{"formula": "chromium rhenium oxide (CrRe₂O₈)", "sg": "C2/m", "xc": "r2SCAN+U+rVV10", "volume per atom [Å³ per atom]": 13.4}
{"formula": "La6CoAu2", "sg": "P21/c", "xc": "r2SCAN", "volume per atom [Å³ per atom]": 31.3}
{"formula": "ordered Rb₀.₅K₀.₅OH", "sg": "I4/m", "xc": "r2SCAN", "volume per atom [Å³ per atom]": 14.2}
{"formula": "K2LiNpS4", "sg": "P2/m", "xc": "r2SCAN", "volume per atom [Å³ per atom]": 24.7}
{"formula": "CuFeSe4", "sg": "P2/m", "xc": "r2SCAN", "volume per atom [Å³ per atom]": 19.5}
{"formula": "Zr3Au4Sn4", "sg": "I-42m", "xc": "r2SCAN", "volume per atom [Å³ per atom]": 24.3}
{"formula": "C₁₂S₂Cl₁₀", "sg": "C2/c", "xc": "r2SCAN+rVV10", "volume per atom [Å³ per atom]": 17.8, "experiment": "volume 18.77 Å³/atom (298 K, diffraction)"}
{"formula": "indium gallium germanide (InGa₂Ge₂)", "sg": "I4/mmm", "xc": "r2SCAN", "volume per atom [Å³ per atom]": 21.4}
{"formula": "ordered Rb₀.₅Li₀.₅CoBr₄", "sg": "P1̄", "xc": "r2SCAN+U+rVV10", "volume per atom [Å³ per atom]": 29.1}
{"formula": "intermetallic LaYGa₆", "sg": "P6̄m2", "xc": "r2SCAN", "volume per atom [Å³ per atom]": 20.4}
{"formula": "intermetallic Zn₂InGa₆", "sg": "P4/mmm", "xc": "r2SCAN", "volume per atom [Å³ per atom]": 18.4}
{"formula": "intermetallic Hf₃Pd₁₂Zn", "sg": "P4/mmm", "xc": "r2SCAN", "volume per atom [Å³ per atom]": 15.5}
{"formula": "La₆Ag₂ON", "sg": "P2₁/c", "xc": "r2SCAN+rVV10", "volume per atom [Å³ per atom]": 25.6}
{"formula": "cesium silver platinum oxide (Cs₂AgPtO₄)", "sg": "Amm2", "xc": "r2SCAN", "volume per atom [Å³ per atom]": 24.4}
{"formula": "intermetallic ScZnAlSn", "sg": "Pmmm", "xc": "r2SCAN", "volume per atom [Å³ per atom]": 18.6}
{"formula": "potassium thallium rhodium fluoride (KTlRhF₆)", "sg": "P312", "xc": "r2SCAN", "volume per atom [Å³ per atom]": 18.3}
{"formula": "ordered Rb₁.₅Na₀.₅AuAs", "sg": "Pm", "xc": "r2SCAN+rVV10", "volume per atom [Å³ per atom]": 29.9}
{"formula": "intermetallic Ni₁₅RhAl₄", "sg": "P4/mmm", "xc": "r2SCAN", "volume per atom [Å³ per atom]": 11.1}
{"formula": "intermetallic CaRhAl", "sg": "Pbcm", "xc": "r2SCAN", "volume per atom [Å³ per atom]": 20.2}
{"formula": "lithium zirconium ruthenium antimonide (LiZrRuSb)", "sg": "F4̄3m", "xc": "r2SCAN", "volume per atom [Å³ per atom]": 16.6}
{"formula": "K₂MgI₂Br₂", "sg": "C2/m", "xc": "r2SCAN+rVV10", "volume per atom [Å³ per atom]": 35.1}
{"formula": "BaEuAu2", "sg": "Pmn21", "xc": "r2SCAN", "volume per atom [Å³ per atom]": 30.2}
{"formula": "magnesium aluminate", "sg": "R3m", "xc": "r2SCAN", "volume per atom [Å³ per atom]": 9.4, "experiment": "MgAl2O4 (Fd-3m): volume 9.45 Å³/atom (diffraction)"}
{"formula": "cesium thallium titanium bromide (Cs₂TlTiBr₆)", "sg": "P1̄", "xc": "r2SCAN+U+rVV10", "volume per atom [Å³ per atom]": 36.4}